Simulation summary

Formula & Space group & Case & expt. & Functional & Remark & Result \\
\hline
YSc2Al2N5 & R3m & -2% biaxial strain in the (0001) plane & - & DFT-PBEsol & - & a-axis length 3.052 angstrom; cell length c 38.35 angstrom; ρ 4.877 g/cc; mean NN distance 2.154 angstrom; minimum distance from Sc to its nearest neighbors 2.195 angstrom; longest center-to-vertex distance in the Sc coordination polyhedron 2.200 angstrom \\
orthorhombic tridymite (silica) & C222$_1$ & - & volume = 15.08 Å³/atom (diffraction) & rigid-ion Morse (force field) & - & mean atomic volume 15.2 Å³ per atom \\
AuC6 & P6/mmm & - & - & PW91 & - & density of states N(E) averaged over approximately E$_F$ ± 0.2 eV 0.185 states/eV per atom \\
monoclinic Sn$_2$Cu$_2$Ni$_3$Co & Pm & - & - & MACE-MPA-0 (machine-learned potential) & without LO-TO splitting & ω$_{max}$(Γ) 221 cm-1 \\
CuZr & Pm-3m & +2% biaxial strain in the (111) plane & - & DFT-PBEsol & - & density of states N(E) averaged over approximately E$_F$ ± 0.2 eV 1.380 states/eV per atom; average band velocity magnitude at E$_F$ 2.966 10⁵ m/s; strain energy 7.502 meV/atom; mean in-plane stress σ$_∥$ (positive = tensile) 3.768 GPa \\
cubic RuPd$_3$ & Pm$\bar{3}$m & - & - & DFT-r2SCAN & - & polycrystalline longitudinal sound velocity 5.322 km/s; isotropic aggregate V$_S$ 2.720 km/s; Θ$_D$ (elastic) 371.6 K \\
monoclinic NbTaSc$_2$O$_8$ & P2 & ε_[100] = -1.2%, uniaxial & - & DFT-PBEsol & - & a-axis length 4.750 angstrom; b-axis lattice constant 5.706 angstrom; cell length c 5.111 angstrom; ρ 5.895 g/cc; mean NN distance 1.947 angstrom; minimum distance from Ta to its nearest neighbors 1.899 angstrom \\
rhombohedral zinc metasilicate (ZnSiO$_3$) & R32 & - & - & DFT-PBEsol & - & lowest optical phonon frequency at Γ (imaginary shown as negative) 87.37 cm-1 \\
In2Ga & P-62m & - & - & WC & - & computed band-gap energy 0.00 eV \\
Ni3Cu & Cmmm & - & - & DFT (LDA) & - & magnetic moment per atom 0.31 Bohr magnetons per atom \\
LuOF & R-3m & - & - & DFT-PBEsol & - & static dielectric constant 13.2 \\
tetragonal InPd$_5$As & P4/mmm & +3% equibiaxial strain in (001) & unstrained InPd5As (tetragonal, P4/mmm): a = 3.966, c = 6.931 Å & DFT-PBEsol & - & a-axis length 4.110 angstrom; cell length c 6.751 angstrom; ρ 10.51 g/cc; mean NN distance 2.600 angstrom; minimum distance from Pd to its nearest neighbors 2.513 angstrom; longest center-to-vertex distance in the Pd coordination polyhedron 2.906 angstrom \\
Ce3ZrO8 & P4/mmm & - & - & PBE+U & - & computed band-gap energy 2.19 eV \\
Ga2SeS & P-6m2 & P-6m2 order with 0% unlike pairs & - & HSE06@PBE & - & computed band-gap energy 1.87 eV \\
tetragonal HfZrO$_4$ & P$\bar{4}$m2 & +2% equibiaxial strain in (001) & - & HSE06@PBE & - & computed smallest direct gap 5.980 eV \\
KYTi2O6 & Amm2 & - & - & MACE-MPA-0+D3(BJ) (machine-learned potential) & - & lowest optical phonon frequency at Γ (imaginary shown as negative) -63.34 cm-1 \\
monoclinic Ga$_2$AlInAs$_2$P$_2$ & Pm & - & - & DFT-r2SCAN & doubtful: it includes the strain energy of another functional's geometry & formation energy from the elements -0.48 eV/atom \\
tetragonal AlTh$_2$H$_4$ & I4/mcm & - & a = 7.629, c = 6.517 Å (powder neutron diffraction) & DFT-r2SCAN & - & a-axis length 7.644 angstrom; cell length c 6.503 angstrom; ρ 8.654 g/cc; mean NN distance 2.213 angstrom \\
monoclinic MoWS$_2$Se$_2$ & Pm & +1.5% equibiaxial strain in (001) & MoWS2Se2 (alloy, P63/mmc): optical gap = 1.74 eV (nanostructure, UV-Vis absorbance) & DFT (LDA) & - & computed smallest direct gap 1.463 eV \\
tetragonal NiCo$_2$Fe & P4/mmm & - & - & MACE-MPA-0 (machine-learned potential) & - & mean atomic volume 11.3 Å³ per atom \\
InGaAl3P5 & Imm2 & on the lattice of InGaAl3As5 & - & DFT-PBEsol & - & m$_e$* 0.12 m_0 \\
HfTi3Si8 & Amm2 & -3% biaxial strain in the (100) plane & - & DFT-PBEsol & - & mean atomic volume 13.9 Å³ per atom \\
rhombohedral NbTaLi$_2$S$_6$ & R$\bar{3}$ & ε_[0001] = -0.5%, uniaxial & - & DFT-PBEsol & - & mean atomic volume 18.4 Å³ per atom \\
NiCuAl2 & P4/mmm & +3% uniaxial strain along [001], other dimensions held & - & revPBE & - & density of states N(E) averaged over approximately E$_F$ ± 0.2 eV 0.239 states/eV per atom; average band velocity magnitude at E$_F$ 8.999 10⁵ m/s; strain energy 5.727 meV/atom; σ$_{uniaxial}$ (tensile > 0) 4.552 GPa \\